r²SCAN gives trigonal tungsten triboride (space group P$\bar{3}$m1) a magnetic moment of 0.0 μB per atom. HSE06 defect energies in mass action gives a 4H-SiC crystal grown in hydrogen (10^−1 bar, 1950 °C, anion share 0.9) with Al incorporated at 10^18.8 cm⁻³ (remark: hydrogen from H2 or its compound with the anion, whichever gives it the lower chemical potential) a log10 of the holes per cm³ of 17.65, a log10 of the compensating charge per cm³ of 14.09 and a supersaturation of -0.976 eV. GGA-PBEsol gives rhombohedral TlGaF$_{6}$ (space group R$\bar{3}$) a volume of 14 Å³ per atom. r²SCAN+rVV10 predicts that orthorhombic LaSn$_{2}$O$_{3}$I (space group Pmma) has a volume of 21 Å³ per atom. vdW-DF3-opt2 predicts that monoclinic TlBiCl$_{6}$ (space group C2/m) has a theoretical least direct gap of 1.73 eV. r²SCAN+rVV10 gives rhombohedral Na$_{2}$Pd$_{3}$Ge (space group R$\bar{3}$m) a formation energy of -0.4 eV per atom. rev-vdW-DF2 predicts that Ag2HfCl6 (space group P-31m) has a volume of 25 Å³ per atom. r²SCAN+rVV10 gives rhombohedral Y$_{2}$Rh$_{3}$Ge (space group R$\bar{3}$m) a density of 8.86 g/cm³, an energy above competing phases of -17 meV/atom, a cohesive energy of 5.97 eV/atom and a states at Fermi level of 0.53 per eV per atom. r²SCAN, against HSE06's band edges predicts that H$_{i}$ in trigonal HfSnGeO$_{6}$ (space group P312) has an interstitial hydrogen's donor level below the conduction-band bottom of 0.51 eV, a defect's acceptor level, above the valence-band top of 4.90 eV and a defect's deepest level, from the nearer band edge of 0.51 eV. GGA-PBE predicts that hexagonal LaRh$_{6}$ZnGe$_{3}$ (space group P$\bar{6}$m2) has a formation energy of -0.6 eV per atom. Our DFT code (PBEsol) gives SiO2: α-quartz with 1 F and 2 H added, in charge state −1, structure 55d7df an energy from the start of -0.56 eV. r²SCAN+rVV10 gives orthorhombic LaRh$_{3}$Si$_{2}$ (101) (space group Imma) a surface energy of 2.0 J/m². When Co2TiSn (Fm-3m) is measured, the ordered moment is 1.03 μB (for Co, Moment per Co) and the net moment is 0.492 μB/atom (at 5 K, by SQUID magnetometry, on a polycrystal). r²SCAN gives full-Heusler Co$_{2}$TiSn a largest atomic moment of 1.25 μB, a magnetisation of 0.42 T, a size of the spin polarisation at Fermi level of 100 % and a lead of parallel spins over the best other order of 123 meV per magnetic atom. VASP (mBJ) predicts that a 1-µm-thick GaAs layer doped at 1 × 10¹⁵ cm⁻³ has a breakdown voltage of 33.3 V, an electrons' drift velocity at breakdown of 0.499 10⁷ cm/s and a field at which holes ionise 10⁴ times per cm of 0.341 MV/cm. In experiments on SrSiN2 (P21/c), the optical gap is 4.2 eV (roughly, at an unstated temperature). DD-r²SCANH with spin-orbit coupling predicts that monoclinic SrSiN$_{2}$ (space group P2$_{1}$/c) has a theoretical band gap of 4.9 eV. GGA-PBEsol gives strained GaInAs$_{2}$ with ε = +1.7% an energy above the binaries of 20.0 meV per atom. r²SCAN predicts that cubic Ni$_{7}$Ga$_{8}$ (space group Pm$\bar{3}$m) has a formation energy of -0.4 eV per atom. PET-MAD, on a structure that it relaxed and DFT didn't gives CsCl-type ScRu (110) an adsorption energy of N by a learned potential, which relaxed the structure of -1.91 eV. In experiments on MgSO4 (Cmcm), the formation enthalpy is -1284.9 kJ/mol (298 K). r²SCAN gives rhombohedral magnesium sulfate (space group R$\bar{3}$c) a formation energy of -2.1 eV per atom. Experiment gives CuSe2Cl (P21/c) a band gap of 1.45 eV. HSE gives CuSe2Cl (space group P21/c) a theoretical least direct gap of 1.64 eV. r²SCAN gives tetragonal calcium hydride fluoride (space group P4$_{2}$/mmc) a density of 2.50 g/cm³, an energy above competing phases of 20 meV/atom and a cohesive energy of 4.20 eV/atom. r²SCAN+rVV10 predicts that tetragonal Sc$_{2}$O$_{2}$Se (space group I4/mmm) has a density of 4.57 g/cm³ and a cohesive energy of 6.58 eV/atom. GGA-PBE gives the (001) surface of BaRh2P2 (space group I4/mmm) (another cut) a surface energy of 0.7 J/m². Our DFT code (PBE) gives the Cu Σ5(310) GB with both Mo and Nb a work of separation of 2.96 J/m², a segregation energy of -1.07 eV per solute and an embrittling potency of -0.389 eV per solute. Experimentally, K2Sn2S5 (C2/c) has a density of 3.33 g/cm³ (monoclinic, X-ray). HSE06+D3 predicts that monoclinic K$_{2}$Sn$_{2}$S$_{5}$ (space group C2/c) has a theoretical least direct gap of 2.74 eV, a density of 3.49 g/cm³ and an energy above competing phases of -21 meV/atom. r²SCAN predicts that rhombohedral NbBS (space group R$\bar{3}$m) has a formation energy of -1.0 eV per atom. HSE predicts that tetragonal Cs$_{2}$KHF$_{2}$ (space group I4/mmm) has a theoretical band gap of 4.8 eV. r²SCAN predicts that orthorhombic LaNiGe$_{2}$ (space group Cmcm) has a volume of 19 Å³ per atom. DD-r²SCANH with spin-orbit coupling gives Na2BaZnV2O8 (space group P-3m1) an excess of the least direct gap over the band gap by DD-r2SCANH of 0.14 eV. GGA-PBEsol gives Ba2 Cu3 Er1 (space group P3m1, trigonal) a density of 5.88 g/cm³ and a states at Fermi level of 0.79 per eV per atom. VASP (PBEsol) gives Cu2O, doped with 10^18 cm⁻³ Na, grown at 1100 °C with anion share 0.92 an acceptor level of 0.145 eV. r²SCAN gives cubic lithium aluminate (space group Fd$\bar{3}$m) a theoretical least direct gap of 7.39 eV.